Calculations on Ni2TaAl (space group Fm-3m) with MACE-MPA-0 (a learned potential that was trained on PBE), at its own relaxed structure and not DFT's yield a formation energy of -0.44 eV/atom. With B3LYP, we obtain for monoclinic Li2In2SiSe6 (space group Cc) a formation energy of -0.91 eV/atom. With PBE0, we obtain for monoclinic WCl4 (space group C2/m) a formation energy of -0.90 eV/atom. Experimentally, it has a formation enthalpy of -106 kcal/mol (298 K). Calculations on cubic CoO (space group Fm-3m) with PBE+D3 (remark: D3 may have made this false) yield a formation energy of -0.64 eV/atom. When CoO (Fm-3m) is measured, the formation enthalpy is -56.9 kcal/mol (298 K). With MS2, we obtain for tetragonal Fe2As (space group P4/nmm) a formation energy of -0.09 eV/atom. Calculations on monoclinic GeP (space group C2/m) with revTPSS yield a formation energy of -0.02 eV/atom. Measurements on GeP (C2/m) find a formation enthalpy of -21 kJ/mol (298.15 K). With vdW-DF2, we obtain for Re3B (space group Cmcm) a formation energy of -0.11 eV/atom. With revPBE+D3, we obtain for CaSnO3 (space group Pnma) a formation energy of -2.30 eV/atom. Calculations on K2NiF4-type Ba2ZrS4 with SCAN yield a formation energy of -2.24 eV/atom. Calculations on monoclinic AlBr3 (space group P21/c) with revPBE (remark: it relaxed far from the starting structure) yield a formation energy of -1.17 eV/atom. As measured, AlBr3 (P21/c) has a formation enthalpy of -527.2 kJ/mol (monoclinic, 298 K). Calculations on Nowotny–Juza LiCdP with BLYP yield a formation energy of -0.54 eV/atom. Calculations on calcite-type ZnCO3 with r²SCAN+D4 yield a formation energy of -1.61 eV/atom. When ZnCO3 (R-3c) is measured, the formation enthalpy is -812.78 kJ/mol (298.15 K). With r2SCAN, we obtain for orthorhombic Mn2SiO4 (space group Pnma) a formation energy of -2.42 eV/atom. Experimentally, it has a formation enthalpy of -413.5 kcal/mol (tephroite, 298 K). Calculations on B20 CoSi (space group P213) with r2SCAN yield a formation energy of -0.47 eV/atom. Measurements on it find a formation enthalpy of -100.5 kJ/mol (cubic). With revTPSS, we obtain for cubic Ni2MnIn (space group Fm-3m) a formation energy of -0.13 eV/atom. Experiment gives it a formation enthalpy of -98 kJ/mol (give or take 0.021, by direct reaction calorimetry). Calculations on cubic BaSnO3 (space group Pm-3m) with vdW-DF2 yield a formation energy of -2.38 eV/atom.